DFT results

DFT (r2SCAN) gives the vanadium niobium tantalum oxide VNb2TaO8 [Cmm2] a lattice constant a of 6.700 Å, a lattice constant b of 6.763 Å and a lattice constant c of 6.127 Å. DFT-PBEsol predicts that MgTi2P2O10 [P2_1/c] has a lattice constant a of 7.358 Å, a lattice constant b of 7.424 Å and a lattice constant c of 7.306 Å. In experiments on it, a = 7.367, b = 7.385, c = 7.373 Å (powder X-ray diffraction, on the paper's own axes). DFT-PBEsol predicts that B substituting for C in ZrNbCN [P4/mmm] (under +3.6% of biaxial strain in the (001) plane (on the ordered crystal's own axes), 1 in 8) has a lattice constant a of 3.290 Å, a lattice constant c of 4.480 Å, a mean distance from the doped site to its 6 nearest neighbours of 2.311 Å and a change in volume per atom of 0.202 %. DFT-PBEsol predicts that tetragonal NaTaO3 has a lattice constant a of 5.490 Å, a lattice constant c of 3.960 Å, a density of 7.009 g/cm³, a mean distance to the nearest neighbour of 2.087 Å and a mean distance from Ta to its 6 nearest neighbours of 1.981 Å. Measurements on it find a = 5.508, c = 3.882 Å (tetragonal perovskite, powder, sol-gel, 50 nm crystallites, X-ray diffraction). Measurements on NaTaO3 (perovskite type, Pnma) find a density of 7.119 g/cm³ (X-ray cell volume). DFT-PBE predicts that IrAuIn4 intermetallic [R-3m] has a lattice constant a of 4.621 Å, a lattice constant c of 22.70 Å, a density of 10.07 g/cm³, a mean distance to the nearest neighbour of 2.776 Å and a shortest distance between two atoms of 2.738 Å. PBE+D3(BJ) predicts that the chromium iodide CrI3 [P3_112] has a lattice constant a of 6.815 Å, a lattice constant c of 19.64 Å, a density of 5.457 g/cm³, a mean distance to the nearest neighbour of 2.709 Å and a mean spacing of the layers of 6.547 Å. Measurements on it find a density of 5.36 g/cm³ (X-ray). DFT-PBE gives calcite-type FeBO3 a lattice constant a of 4.660 Å and a lattice constant c of 14.62 Å. As measured, it has a = 4.626, c = 14.493 Å (rhombohedral calcite structure, single crystal). DFT (r2SCAN) gives La substituting for Y in YSb [F-43m] (1 in 16) a lattice constant a of 6.960 Å, a mean distance from the doped site to its 4 nearest neighbours of 3.145 Å and a change in volume per atom of 0.866 %. DFT (r2SCAN) gives a Sn substitutional on Ga (SnGa) in indium gallium antimonide InGa3Sb4 [P-43m] (1/12 substitution) a lattice constant a of 6.290 Å, a mean distance from the doped site to its 4 nearest neighbours of 2.866 Å and a change in volume per atom of 2.366 %. DFT-PBE gives a (11-20) surface slab of yttrium aluminum oxide YAlO3 (roughly 11 angstroms thick, using the ordered phase's crystallographic axes) a lattice constant a of 5.239 Å, a lattice constant b of 7.456 Å, a mean distance to the nearest neighbour of 1.950 Å and a height between the outermost atoms of 9.867 Å. PBE+D3(BJ) predicts that the cadmium titanium chloride CdTiCl6 [C2] has a lattice constant a of 6.389 Å, a lattice constant b of 11.05 Å, a lattice constant c of 6.179 Å, a density of 3.032 g/cm³, a mean distance to the nearest neighbour of 2.391 Å and a β of the conventional cell of 110.5 °. DFT-PBE predicts that a Na substitutional on Zr (NaZr) in Zr2FeCo3 intermetallic [R-3m] (dopant: Na, 25%) has a lattice constant a of 4.984 Å, a lattice constant c of 11.74 Å, a mean distance from the doped site to its 16 nearest neighbours of 2.920 Å and a change in volume per atom of 0.470 %.